{"compound": "Hg2CdF6", "space_group": "I4/mmm", "method": "r2SCAN+rVV10", "hole effective mass in the heaviest direction [m_e]": 10.31, "energy separation to the next band at the valence band maximum [eV]": 0.00, "smallest vertical gap to the next band up among states near the conduction band edge [eV]": 2.68, "minimum splitting between the top two valence bands near the VBM [eV]": 0.00}
{"compound": "Rh-covered Ir(111) held at 100 °C under 100 Pa", "method": "PBE", "lowest ΔE for place exchange with the second layer [eV]": -0.02, "activation barrier for the O + H reaction [eV]": 1.04, "activation barrier for OH + H [eV]": 0.81, "log10 of the time to clean the surface in seconds": 0.26}
{"compound": "Ca2SiB2O7", "space_group": "P-421m", "method": "r2SCAN+rVV10", "cell volume per atom [Å^3/atom]": 10.0, "expt.": "volume = 10.19 Å³/atom (diffraction)"}
{"compound": "hexagonal SrAl2O4", "space_group": "P6322", "method": "r²SCAN", "E_f [eV/atom]": -3.28, "expt.": "SrAl2O4 (P21): formation enthalpy = -2340.5 kJ/mol, or -3.4654 eV/atom (298 K)"}